[r2SCAN+rVV10] AcPt2Pb [Pmma]: net magnetic moment μ = 0.00 μB/atom
[r2SCAN] rhombohedral LiMgF3 [#148]: net magnetic moment μ = 0.00 μB/atom
[r2SCAN] tetragonal TaPt5Si [#123]: enthalpy of formation = -0.76 eV/atom
[r2SCAN+D4] sulvanite-type Cu3TaTe4 (110) surface: specific surface energy = 0.66 J/m^2
[r2SCAN] Ac2BrF5 [P-3m1]: enthalpy of formation = -4.22 eV/atom
[r2SCAN+rVV10] Sr3SbBO3 [P63/mmc], (11-28) surface: specific surface energy = 0.96 J/m^2
[learned potential, on a structure that it relaxed and DFT didn't] hexagonal CeNi4Cu (10-10) surface [#187]: MLIP adsorption energy of N (MLIP-relaxed structure, no DFT relaxation) = -1.13 eV
[PBEsol] orthorhombic Mo3Ge4Si2 [#62], compare: mixture: volume calculated with the PBEsol functional = 14.94 Å3/atom, PBEsol formation energy = -0.358 eV/atom
[r2SCAN] tetragonal ZrNi4P2 [#136]: ρ = 7.64 g/cc, energy relative to the most stable decomposition products = -20 meV per atom, cohesive energy per atom = 5.29 eV/atom, DOS at the Fermi level = 0.82 per eV per atom
[r2SCAN] trigonal Ni2GaSb2 [#164]: enthalpy of formation = -0.20 eV/atom
[r2SCAN] orthorhombic CaAuGe [#62]: mean atomic volume = 21.0 Å3/atom
[HSE06] Lu2MgS4 thiospinel: calculated band gap Eg = 2.88 eV
[r2SCAN] Si: silicon with 3 P added and 4 Si removed, in charge state +1, structure 58d62a: energy relative to the initial configuration = -0.54 eV
[r2SCAN] O-form P2O5: self-trapping energy of the hole polaron = 1.31 eV, separation between the STH level and the top of the valence band = 2.97 eV
[r2SCAN+rVV10] Cs3Sb2I9 [P-3m1]: mean atomic volume = 45.1 Å3/atom [expt.: volume 45.73 Å³/atom (diffraction)]
[RPBE] orthorhombic CaOs2B2 (111) surface [#70]: RPBE E_ads(N2, molecular) = -1.20 eV
[r2SCAN+rVV10] tetragonal NaGaTe2 [#122]: enthalpy of formation = -0.69 eV/atom
[PBE] Th2Sn [I4/mcm], (110) surface: specific surface energy = 1.27 J/m^2
[VASP (PBEsol with hybrid band edges)] GaAs, doped with 10^18.3 cm⁻³ Mg, grown at 800 °C with anion share 0.9: base-10 logarithm of the hole concentration per cm³ = 18.28, acceptor ionization energy = 0.0203 eV, log10(compensating charge concentration [cm^-3]) = 16.86, common logarithm of the solubility per cubic centimeter = 18.85, thermodynamic supersaturation = -0.235 eV
[band alignment in G0W0 (on r2SCAN's bands)] 2H-PbI2 (0001) surface [#164]: ionisation potential of the most stable crystal face from one-shot GW = 7.34 eV, electron affinity χ at the G_0W_0 level = 3.85 eV
[r2SCAN+rVV10] Rb2Yb5Si12 [P-4m2], (001) surface: specific surface energy = 0.13 J/m^2
[DD-r2SCANH with spin-orbit coupling] orthorhombic BaBiO2I [#63]: bandgap difference (lowest direct − fundamental, DD-r2SCANH) = 0.12 eV
[r2SCAN] Ir2ZrGa [Fm-3m], (111) surface: work function φ = 4.92 eV
[PBE] tetragonal OsRh3 [#123]: net magnetic moment μ = 0.00 μB/atom